DFT results

LiNaRb$_{2}$Se$_{2}$ in #115 (using the Rb$_{2}$NaLiS$_{2}$ cell parameters) was studied in AM05, where its calculated smallest direct gap equals 2.790 eV.

Within HISS+SOC, lanthanum copper oxysulfide in #67 is found to have a calculated smallest direct gap of 2.908 eV. Measurements on LaCuOS (ZrCuSiAs type, P4/nmm) find a band gap of 3.1 eV.

Within HISS, calcium telluride in #194 (at 1.5 GPa, starting from the wurtzite structure) is found to have a calculated smallest direct gap of 3.498 eV.

monoclinic hafnia was studied in r2SCAN+rVV10, where its calculated smallest direct gap equals 4.665 eV. When HfO2 (P21/c) is measured, the smallest direct gap is 5.61 eV (monoclinic, powder, 300 K, diffuse reflectance).

Within HSE, NaSc2BiO6 in R3 (at 16 GPa) is found to have a calculated smallest direct gap of 3.934 eV.

lithium magnesium borate in #2 was studied in DFT-LDA, where its calculated smallest direct gap equals 5.188 eV.

Within DSH+SOC, Bi$_{2}$S$_{2}$BrI in #25 (using the Lu$_{2}$S$_{2}$BrI cell parameters) is found to have a calculated smallest direct gap of 1.643 eV.

Within DFT-LDA, tetragonal strontium hafnate (under biaxial strain of -0.75% in the (110) plane) is found to have a calculated smallest direct gap of 4.036 eV. As measured, SrHfO3 (Pnma) has a band gap of 6.1 eV (film, spectroscopic ellipsometry).

Within WC, magnesium sulfide in #216 is found to have a calculated smallest direct gap of 3.215 eV.

InS in Pnnm was studied in N12, where its calculated smallest direct gap equals 1.907 eV. As measured, it has a smallest direct gap of 2.58 eV (orthorhombic, single crystal, 10 K, optical absorption).

ZrO2 in P42/nmc (+3% shear strain between [100] and [001]) was studied in GGA-PBEsol, where its calculated smallest direct gap equals 4.103 eV. Experimentally, ZrO2 (tetragonal, P42/nmc) has a smallest direct gap of 5.87 eV (film, nanostructure, 5 nm layers in Al2O3 nanolaminate, Al2O3 absorption subtracted, optical transmission and reflection).

lanthanum sulfide bromide in #59 (using the DySBr cell parameters) was studied in r2SCAN+D3(BJ), where its calculated smallest direct gap equals 2.666 eV.

Within HSE, BiAlBa$_{2}$O$_{6}$ in #225 is found to have a calculated smallest direct gap of 1.383 eV.

Ca$_{4}$N$_{2}$ClI in #187 (-3% [11-20] uniaxial strain, lateral dimensions fixed) was studied in evGW@r2SCAN, where its calculated smallest direct gap equals 4.227 eV.

Ga$_{6}$P$_{2}$As$_{3}$Sb in #115 ((001)-plane biaxial strain: +3%, cell clamped out of plane) was studied in r²SCAN, where its calculated smallest direct gap equals 0.567 eV.

Ba3HfZr2O9 in P-3m1 was studied in HSE, where its calculated smallest direct gap equals 5.084 eV.